Simulation summary

## TiSiC₂ (space group P6₃mc, hexagonal)
PET-OMat-S (machine-learned potential) results
average volume per atom: 12 Å^3/atom

## GeS, sheet
GGA-PBEsol results
E_vac − E_CBM: 3.4 eV

## GeSi₃C₆ (space group R3m, rhombohedral), at 1 GPa
WC results
remark: doubtful
mean density of states in a window of roughly ±0.2 eV centred on EF: 0.174 states/eV per atom

## Cd2V3NiO8 (space group P-1)
PBE+U results
formation energy per atom: -2.0 eV atom⁻¹

## In₈WSSe₆ (space group P3m1, trigonal), at 1 GPa
r2SCAN+rVV10 results
calculated Eg: 0.0 eV

## InGaSeTe (space group P-3m1)
optB86b-vdW results
formation energy per atom: -0.3 eV atom⁻¹

## CaSnO2S (space group P4/mmm)
SevenNet-0 (machine-learned potential) results
formation energy per atom: -1.6 eV atom⁻¹

## Ga₂ScAlO₆ (space group P1, triclinic), (100) plane strained biaxially by +1%
PET-OMAD-S+D3(BJ) (machine-learned potential) results
average volume per atom: 11 Å^3/atom

## Sc₃GaO₆ (space group R3, rhombohedral)
GGA-PBEsol results
average volume per atom: 11 Å^3/atom

## Ta₂InC (space group P6₃/mmc, hexagonal)
GGA-PBE results
density: 12.88 g/cm³
mean NN distance: 2.400 angstrom
a: 3.169 angstrom
c: 14.49 angstrom
mean distance between the tantalum site and the 3 closest atoms: 2.187 angstrom

## PbSc₂Te₄, ultrathin sheet
PET-MAD-S 1.6 (machine-learned potential) results
lowest zone-centre optic mode frequency (negative when imaginary): 34.19 1/cm

## HfSiO₄ (space group C222₁, orthorhombic)
SevenNet-0 (machine-learned potential) results
average volume per atom: 22 Å^3/atom
observed: HfSiO4 (I41/amd): volume = 10.73 Å³/atom (diffraction)

## WMo3Se2Te6 (space group Imm2)
rVV10 results
average volume per atom: 25 Å^3/atom

## IrPtGeSi (space group Pm, monoclinic), (001) plane strained biaxially by +3%
PET-OMAD-S (machine-learned potential) results
elastic strain energy: 23.01 meV atom⁻¹
⟨σ∥⟩ (tension positive): 7.720 GPa

## Cs₃CuF₅ (space group P4/mbm, tetragonal), +3% [110] uniaxial strain, lateral dimensions fixed
r²SCAN results
mean NN distance: 2.378 angstrom
minimum distance from Cs to its nearest neighbors: 2.877 angstrom
first-shell Cs bond distance (max.): 3.436 angstrom

## D022 NbAl₃, under +1.5% shear between [110] and [001]
GGA-PBEsol results
remark: without LO-TO splitting
highest-frequency Γ mode without LO–TO splitting: 360 1/cm